Simulation summary

DFT-PBE run on TaV2TiO8 (Pm, #6) finished: electronic density of states near the Fermi level (within about 0.4 eV) = 0.337 states/eV per atom, spin polarisation in the vicinity of the Fermi level = 97.82 %, maximum spin magnetic moment on a single atom = 1.428 μ_B
rSCAN run on InGaAs2 (P3m1) finished: calculated band gap Eg = 0.00 eV [experiment: Ga0.5In0.5As (alloy, F-43m): band gap 0.75 eV]
PBE+D3(BJ) run on 1T'-molybdenum ditelluride finished: average volume per atom = 24.2 Å³ per atom [experiment: MoTe2 (P63/mmc): volume 24.96 Å³/atom (diffraction)]
DFT-PBEsol run on In2SbBr, two-dimensional crystal, on the lattice of In2SbCl finished: electron effective mass = 0.36 m0
DFT (r2SCAN) run on Pb2SnGe (P-4m2), -1% uniaxial strain along [110] finished: lattice parameter along the a axis = 4.618 Å, unit-cell edge length c = 6.595 Å, ρ = 7.153 g cm⁻³, mean NN distance = 2.808 Å, shortest Sn nearest-neighbour distance = 2.900 Å, first-shell Sn bond distance (max.) = 2.900 Å
PBEsol0 run on NbTaK2O6 (P4/mmm, #123), +3.6% shear strain between [001] and [100] (remark: doubtful: it includes the strain energy of another functional's geometry) finished: energy difference ΔE with respect to the unstrained lattice = 5.164 meV atom⁻¹
LAK run on ReW3S4Te4 (Pm, #6) finished: calculated band gap Eg = 0.00 eV
GLLB-SC run on alpha-cadmium sulphate, -4.5% uniaxial strain along [001] finished: calculated minimum direct energy gap = 5.883 eV
DFT (r2SCAN) run on Sn2PbSrO6 (Pmm2, #25) (remark: doubtful: it includes the strain energy of another functional's geometry) finished: formation energy = -2.03 eV atom⁻¹
DFT-PBE run on Al2RuCo (Fm-3m, #225) finished: K0 = 191 GPa
MACE-MPA-0 (machine-learned potential) run on CdPbS2 (R-3m, #166) finished: formation energy = -0.52 eV atom⁻¹
MACE-MPA-0 (machine-learned potential) run on ZnHgCd3Se5 (Cm, #8) finished: lowest optical-branch frequency at the BZ center (negative for an imaginary mode) = 24.64 1/cm